Computed values

Crystal & Symmetry & Case & Method & Remark & Result & observed \\
\hline
MnFe₄Pt₂Ni & #10 & Pmmm order & DFT-PBEsol & doubtful: it relaxed to a cell whose proportions differ from the given one's by over 8% & density of electronic states g(E) within roughly 0.4 eV on either side of the Fermi level 0.770 states/eV per atom; spin polarisation near the Fermi level -34.46 %; largest local spin magnetic moment μ_spin 2.924 μ_B & - \\
CH₇N₇O₄ & #7 & - & rVV10 & - & volume 9.0 Å³/atom & volume = 9.59 Å³/atom (293 K, diffraction) \\
Mn₂Ge & #189 & - & DFT-PBEsol & - & volume 13.3 Å³/atom & - \\
Ga₃Al₄BN₈ & #156 & - & DFT-PBEsol & - & volume 10.3 Å³/atom & - \\
Co₂Ti₃Ge₄ & #12 & - & DFT-HSE06 & - & density of electronic states g(E) within roughly 0.2 eV on either side of the Fermi level 0.378 states/eV per atom & - \\
Mo₆NiGa & #200 & - & r2SCAN+rVV10 & - & calculated bandgap 0.00 eV & - \\
Ti₃Cr₂ & #166 & - & SOGGA11 & - & enthalpy of formation 0.00 eV per atom & - \\
C5FeO5 & C2/c & at 0.5 GPa & r2SCAN+rVV10 & - & average electron effective mass 3.60 m0 & - \\